Crystal	Symmetry	Theory	Remark	Highest Γ-point phonon frequency [cm-1]	expt.
chernovite (yttrium arsenate)	-	r2SCAN meta-GGA	without LO-TO splitting	887	highest zone-centre phonon = 888 cm⁻¹ (powder, Raman)
Li4Ge9O20	No. 5	r2SCAN meta-GGA	has imaginary modes; without LO-TO splitting	928	-
Cd2OS	I-42d	r2SCAN meta-GGA	without LO-TO splitting	436	-
MnNbS5	P21/m	r2SCAN+rVV10	has imaginary modes; without LO-TO splitting	540	-